Calculations on TlAgCs₂Cl₂F₄ (I4/mmm, no. 139) with SevenNet-l3i5+D3(BJ) (machine-learned potential) (remark: doubtful: the cell and its end members may not have kept one structure) yield an energy relative to the composition-weighted average of Cs₂AgTlF₆ and Cs₂AgTlCl₆ in their Fm3̄m forms of 54.06 meV per atom. With SG4, we obtain for pyrite-type plumbic oxide (Pa3̄, no. 205) (remark: without LO-TO splitting) a highest Γ-point phonon frequency of 535 1/cm. When PbO2 (P42/mnm) is measured, the highest zone-centre phonon is 653 cm⁻¹ (Raman). Calculations on In₄N₃As (P3m1, no. 156) (-3.6% uniaxial strain along [0001]) with PET-OMat-S (machine-learned potential) (remark: without LO-TO splitting) yield a highest Γ-point phonon frequency of 519 1/cm. With PBEsol, we obtain for AlIrTaLi (F4̄3m, no. 216) (+3% biaxial strain in the (001) plane) a theoretical minimum direct band gap of 1.112 eV. Calculations on IrTaSr (P4/nmm, no. 129) with MS-B86bl yield a mean atomic volume of 26.2 Å³/atom. With LDA, we obtain for Pt₂Si (diplatinum silicide) (P4/nmm, no. 129) (remark: doubtful: the average over energy may be far from the value at the Fermi level itself, and can even change the other way) an electronic density of states near the Fermi level (within about 0.2 eV) of 0.237 states/eV per atom. Calculations on In₂Pd (I4/mcm, no. 140) with BLYP (remark: doubtful) yield an electronic density of states near the Fermi level (within about 0.2 eV) of 0.433 states/eV per atom. Calculations on TiHfCN (P2/m, no. 10) with PBEsol yield a ΘD (elastic) of 671.0 K. Calculations on SnTe (tin monotelluride) (R3̄m, no. 166) (+0.75% biaxial strain in the (0001) plane) with rVV10 yield a theoretical band gap of 0.00 eV. In experiments on unstrained SnTe (NaCl type, Fm-3m), the band gap is 0.3 eV. With PBEsol, we obtain for KPt2As2 (I4/mmm) a lowest zone-center optical phonon frequency (negative if imaginary) of -49.81 1/cm. Calculations on Al₅AuZr (P4/mmm, no. 123) with PBEsol yield a mean atomic volume of 17.6 Å³/atom. With r2SCAN+D3(BJ), we obtain for TaZrSeTe₃ (P3m1, no. 156) (+1% biaxial strain in the (0001) plane) (remark: without LO-TO splitting) a highest Γ-point phonon frequency of 251 1/cm. Calculations on BiInSb₂Se₂Te₄ (Pm, no. 6) with rVV10 (remark: without LO-TO splitting) yield a highest Γ-point phonon frequency of 160 1/cm. Calculations on Al₅NP₃Sb (Cm, no. 8) with SevenNet-l3i5 (machine-learned potential) yield a G_VRH of 34.68 GPa, a Hill-averaged Young's modulus of 90.59 GPa, a maximum zone-centre vibrational frequency of the computational cell of 544.6 1/cm, a VRH Poisson's ratio of 0.306, a longitudinal sound velocity vl (polycrystalline) of 6.348 km s⁻¹ and an aggregate shear-wave velocity VS of 3.355 km s⁻¹. Calculations on ordered Hf₀.₂Zr₀.₈S₂ (C2/m, no. 12) with rVV10 yield a K0 of 39 GPa. With LDA, we obtain for ZnHf₂N (R3̄m, no. 166) an electronic density of states near the Fermi level (within about 0.2 eV) of 0.449 states/eV per atom and a mean Fermi speed of 4.069 10⁵ m/s. With DD-RSH-CAM, we obtain for 3R-molybdenum(IV) sulfide (R3m, no. 160) (at 1 GPa) a theoretical minimum direct band gap of 2.199 eV. With r2SCAN, we obtain for Mo8CrW (P-1) (remark: without LO-TO splitting) a highest Γ-point phonon frequency of 274 1/cm. Calculations on CaAg₄P₂ (R3̄m, no. 166) with PET-OMat-S (machine-learned potential) yield a lowest zone-center optical phonon frequency (negative if imaginary) of 51.15 1/cm. With MS2, we obtain for TaTiK₂O₆ (Fm3̄m, no. 225) a ΔHf of -2.60 eV atom⁻¹. With TM, we obtain for InPS₂Se₂ (C2, no. 5) a theoretical minimum direct band gap of 2.260 eV. With r2SCAN, we obtain for Sc₂MnS₂Se₂ (P1, no. 1) a maximum atom-resolved spin moment of 4.333 μB. Calculations on YGaSe2 (R-3m) with PBEsol yield a mean atomic volume of 25.2 Å³/atom. With PET-OMat-S (machine-learned potential), we obtain for GeHf₃C₃Sn (Amm2, no. 38) a lowest zone-center optical phonon frequency (negative if imaginary) of 60.17 1/cm.